Q: What does MACE-MPA-0 (machine-learned potential) give for InGa2Al2As4P (Cm)?
A: The compression modulus is 70 GPa.

Q: What does PET-OMat-S (machine-learned potential) give for Au₃S₅SeY₃ (R3)?
A: The compression modulus is 46 GPa.

Task: estimate the GFN1-xTB (tight binding) result for Cu6Br5Cl (P31m).
Answer: compression modulus 52 GPa

Task: estimate the WC result for zinc-blende GeSi.
Answer: compression modulus 82 GPa

Q: What does DFT-PBEsol give for tiemannite (mercury(II) selenide)?
A: The compression modulus is 51 GPa.
As measured, HgSe (F-43m) has a bulk modulus of 51.6 GPa (zinc blende, high-pressure elastic constant measurement).

Task: estimate the PET-MAD-S 1.6 (machine-learned potential) result for In₄SSe₃ (P2₁) (remark: doubtful: it relaxed to a cell whose proportions differ from the given one's by over 8%).
Answer: compression modulus 30 GPa

Task: estimate the MACE-MPA-0 (machine-learned potential) result for Ba2SrZr3O9 (P-3m1).
Answer: compression modulus 152 GPa

Q: What does MACE-MPA-0 (machine-learned potential) give for K₂Pt₄S₃Se₃ (Cm)?
A: The compression modulus is 29 GPa.

Q: What does EAM (force field) give for FePb₄Pd (I422) (remark: doubtful: it relaxed to a cell whose proportions differ from the given one's by over 8%)?
A: The compression modulus is 64 GPa.

Q: What does DFT-PBEsol give for Al₅P₃Sb₂ (I4̄m2)?
A: The compression modulus is 71 GPa.

Task: estimate the PET-OMAD-S (machine-learned potential) result for CsKPdCl4 (Imma).
Answer: compression modulus 12 GPa

Q: What does PET-MAD-S 1.6 (machine-learned potential) give for MoN₂Ta (P3̄m1)?
A: The compression modulus is 289 GPa.

Q: What does SevenNet-l3i5 (machine-learned potential) give for BrPTi₂ (P6̄m2) (remark: doubtful: it relaxed to a cell whose proportions differ from the given one's by over 8%)?
A: The compression modulus is 109 GPa.

Q: What does EAM (force field) give for MoTa₂W₃ (Cmm2)?
A: The compression modulus is 259 GPa.

Q: What does PET-OMAD-S (machine-learned potential) give for HfN₅Ti₄ (R3̄m)?
A: The compression modulus is 263 GPa.

Q: What does PET-OMat-S+D3(BJ) (machine-learned potential) give for In2PBr (Pmn21)?
A: The compression modulus is 18 GPa.